{"formula": "Sr₂FeSb₄", "sg": "C2", "xc": "DFT (r2SCAN)", "maximum atomic magnetic moment μ_max [Bohr magnetons]": 2.89, "magnetic polarization J [T]": 0.00, "magnitude of the spin polarisation P at the Fermi energy [%]": 0.0, "energy change from FM to the most stable non-FM ordering [meV per magnetic atom]": -271}
{"formula": "Ba2Fe5O10", "sg": "P1", "xc": "r²SCAN+U", "maximum atomic magnetic moment μ_max [Bohr magnetons]": 3.94, "magnetic polarization J [T]": 0.19, "energy change from FM to the most stable non-FM ordering [meV per magnetic atom]": -231}
{"formula": "Cs₂Np₃O₁₁", "sg": "P4mm", "xc": "DFT (r2SCAN)", "maximum atomic magnetic moment μ_max [Bohr magnetons]": 0.98, "magnetic polarization J [T]": 0.00, "energy change from FM to the most stable non-FM ordering [meV per magnetic atom]": -21}
{"formula": "CsLiMn2As2", "sg": "Pmmn", "xc": "r²SCAN+rVV10", "maximum atomic magnetic moment μ_max [Bohr magnetons]": 4.06, "magnetic polarization J [T]": 0.00, "energy change from FM to the most stable non-FM ordering [meV per magnetic atom]": -259}
{"formula": "iron(III) arsenate", "sg": "Pmn2₁", "observed": "FeAsO4 (P21/c): ordered moment 4.01 μB (for Fe, 4.2 K, time-of-flight neutron powder diffraction)", "xc": "r²SCAN+U", "maximum atomic magnetic moment μ_max [Bohr magnetons]": 3.99, "magnetic polarization J [T]": 0.00, "energy change from FM to the most stable non-FM ordering [meV per magnetic atom]": -67.4}
{"formula": "ScCo₂", "sg": "Fd3̄m", "xc": "DFT (r2SCAN)", "maximum atomic magnetic moment μ_max [Bohr magnetons]": 1.53, "magnetic polarization J [T]": 0.60, "magnitude of the spin polarisation P at the Fermi energy [%]": 61, "energy change from FM to the most stable non-FM ordering [meV per magnetic atom]": 72}
{"formula": "TiWO4", "sg": "I41md", "xc": "DFT (r2SCAN)", "maximum atomic magnetic moment μ_max [Bohr magnetons]": 0.53, "magnetic polarization J [T]": 0.00, "magnitude of the spin polarisation P at the Fermi energy [%]": 0.0, "energy change from FM to the most stable non-FM ordering [meV per magnetic atom]": -6}
{"formula": "CoFeCl₄", "sg": "Imma", "xc": "r²SCAN+rVV10", "remark": "the magnetic order is undecided", "maximum atomic magnetic moment μ_max [Bohr magnetons]": 3.58, "magnetic polarization J [T]": 0.66}
{"formula": "NaMgH₂", "sg": "P4/mmm", "xc": "DFT (r2SCAN)", "maximum atomic magnetic moment μ_max [Bohr magnetons]": 0.02, "magnetic polarization J [T]": 0.07, "magnitude of the spin polarisation P at the Fermi energy [%]": 1, "energy change from FM to the most stable non-FM ordering [meV per magnetic atom]": 4}
{"formula": "Cs₂NiTe₂", "sg": "P1̄", "xc": "DFT (r2SCAN)", "maximum atomic magnetic moment μ_max [Bohr magnetons]": 1.18, "magnetic polarization J [T]": 0.00, "energy change from FM to the most stable non-FM ordering [meV per magnetic atom]": -28}
{"formula": "BaGdCuTe2Se", "sg": "Cmcm", "xc": "DFT (r2SCAN)", "maximum atomic magnetic moment μ_max [Bohr magnetons]": 6.99, "magnetic polarization J [T]": 0.00, "energy change from FM to the most stable non-FM ordering [meV per magnetic atom]": -1}
{"formula": "LiCuFe₂Te₂S₂", "sg": "P222₁", "xc": "DFT (r2SCAN)", "maximum atomic magnetic moment μ_max [Bohr magnetons]": 3.36, "magnetic polarization J [T]": 0.00, "energy change from FM to the most stable non-FM ordering [meV per magnetic atom]": -356.6}
{"formula": "BaAg₂MnV₂O₈", "sg": "P3̄", "xc": "r²SCAN+U", "remark": "the magnetic order is undecided", "maximum atomic magnetic moment μ_max [Bohr magnetons]": 4.18, "magnetic polarization J [T]": 0.30, "energy change from FM to the most stable non-FM ordering [meV per magnetic atom]": 0.0}
{"formula": "MnV₃O₅", "sg": "P1̄", "xc": "r²SCAN+U", "maximum atomic magnetic moment μ_max [Bohr magnetons]": 3.94, "energy change from FM to the most stable non-FM ordering [meV per magnetic atom]": -106}
{"formula": "CeMn₃Rh₃As₄", "sg": "P6̄m2", "xc": "DFT (r2SCAN)", "maximum atomic magnetic moment μ_max [Bohr magnetons]": 3.69, "magnetic polarization J [T]": 0.00, "magnitude of the spin polarisation P at the Fermi energy [%]": 0.0, "energy change from FM to the most stable non-FM ordering [meV per magnetic atom]": -92}
{"formula": "perovskite potassium trifluorocobaltate(II)", "observed": "ordered moment 3.3 μB (perovskite, for Co)", "xc": "DFT (r2SCAN)", "maximum atomic magnetic moment μ_max [Bohr magnetons]": 2.58, "magnetic polarization J [T]": 0.00}
{"formula": "ScMgCo3Ni", "sg": "R3m", "xc": "DFT (r2SCAN)", "maximum atomic magnetic moment μ_max [Bohr magnetons]": 1.65, "magnetic polarization J [T]": 0.59, "magnitude of the spin polarisation P at the Fermi energy [%]": 60, "energy change from FM to the most stable non-FM ordering [meV per magnetic atom]": 18.7}
{"formula": "YFe2B2", "sg": "I4/mmm", "xc": "DFT (r2SCAN)", "remark": "the magnetic order is undecided", "maximum atomic magnetic moment μ_max [Bohr magnetons]": 1.71, "magnetic polarization J [T]": 0.58, "magnitude of the spin polarisation P at the Fermi energy [%]": 5, "energy change from FM to the most stable non-FM ordering [meV per magnetic atom]": 0.0}
{"formula": "CoMnO2", "sg": "P-4m2", "xc": "r²SCAN+U", "maximum atomic magnetic moment μ_max [Bohr magnetons]": 3.97, "magnetic polarization J [T]": 0.00, "energy change from FM to the most stable non-FM ordering [meV per magnetic atom]": -151}
{"formula": "SrEuCo4As4", "sg": "Cmmm", "xc": "DFT (r2SCAN)", "maximum atomic magnetic moment μ_max [Bohr magnetons]": 6.80, "magnetic polarization J [T]": 0.67, "magnitude of the spin polarisation P at the Fermi energy [%]": 25, "energy change from FM to the most stable non-FM ordering [meV per magnetic atom]": 5}
{"formula": "WOI₃", "sg": "P4₂/mnm", "xc": "r²SCAN+U+rVV10", "maximum atomic magnetic moment μ_max [Bohr magnetons]": 0.48, "magnetic polarization J [T]": 0.00, "energy change from FM to the most stable non-FM ordering [meV per magnetic atom]": -2}
{"formula": "Fe3WN4", "sg": "Pmn21", "xc": "r²SCAN+rVV10", "maximum atomic magnetic moment μ_max [Bohr magnetons]": 3.16, "magnetic polarization J [T]": 0.00, "energy change from FM to the most stable non-FM ordering [meV per magnetic atom]": -102.3}
{"formula": "RbCr₃TeO₈", "sg": "C2/m", "xc": "r²SCAN+U", "maximum atomic magnetic moment μ_max [Bohr magnetons]": 2.41, "magnetic polarization J [T]": 0.00, "energy change from FM to the most stable non-FM ordering [meV per magnetic atom]": -7}
{"formula": "CrF2", "sg": "P21/c", "observed": "ordered moment 4 μB (distorted rutile, for Cr)", "xc": "PBE0", "maximum atomic magnetic moment μ_max [Bohr magnetons]": 3.12, "magnetic polarization J [T]": 0.00, "energy change from FM to the most stable non-FM ordering [meV per magnetic atom]": -4}
{"formula": "Sr₂ZrReO₆", "sg": "Pmc2₁", "xc": "DFT (r2SCAN)", "maximum atomic magnetic moment μ_max [Bohr magnetons]": 1.21, "magnetic polarization J [T]": 0.00, "energy change from FM to the most stable non-FM ordering [meV per magnetic atom]": -431.4}
{"formula": "KMnO₂", "sg": "Pmma", "xc": "r²SCAN+U+rVV10", "maximum atomic magnetic moment μ_max [Bohr magnetons]": 3.33, "magnetic polarization J [T]": 0.00, "energy change from FM to the most stable non-FM ordering [meV per magnetic atom]": -50}
{"formula": "Ba₂Cr₂Se₃S", "sg": "Pm", "xc": "DFT (PBE)", "maximum atomic magnetic moment μ_max [Bohr magnetons]": 2.96, "magnetic polarization J [T]": 0.00, "energy change from FM to the most stable non-FM ordering [meV per magnetic atom]": -294}
{"formula": "Sr₇Fe₂Se₁₀", "sg": "C2/m", "xc": "DFT (r2SCAN)", "maximum atomic magnetic moment μ_max [Bohr magnetons]": 3.42, "magnetic polarization J [T]": 0.00, "energy change from FM to the most stable non-FM ordering [meV per magnetic atom]": -198}
{"formula": "palladium(II) disulfate", "sg": "P2₁", "xc": "r²SCAN+rVV10", "maximum atomic magnetic moment μ_max [Bohr magnetons]": 1.39, "magnetic polarization J [T]": 0.00, "energy change from FM to the most stable non-FM ordering [meV per magnetic atom]": -13}
{"formula": "Eu2Pd5Cu", "sg": "P4/mmm", "xc": "DFT (r2SCAN)", "maximum atomic magnetic moment μ_max [Bohr magnetons]": 6.52, "magnetic polarization J [T]": 0.00, "magnitude of the spin polarisation P at the Fermi energy [%]": 0.0, "energy change from FM to the most stable non-FM ordering [meV per magnetic atom]": -17}
{"formula": "RbCr₃O₈", "sg": "C2/m", "xc": "DFT (r2SCAN)", "maximum atomic magnetic moment μ_max [Bohr magnetons]": 2.22, "magnetic polarization J [T]": 0.00, "energy change from FM to the most stable non-FM ordering [meV per magnetic atom]": -13}
{"formula": "Zn₄Ni₃O₈", "sg": "I4/mmm", "xc": "r²SCAN+U", "maximum atomic magnetic moment μ_max [Bohr magnetons]": 1.67, "magnetic polarization J [T]": 0.00, "energy change from FM to the most stable non-FM ordering [meV per magnetic atom]": -106}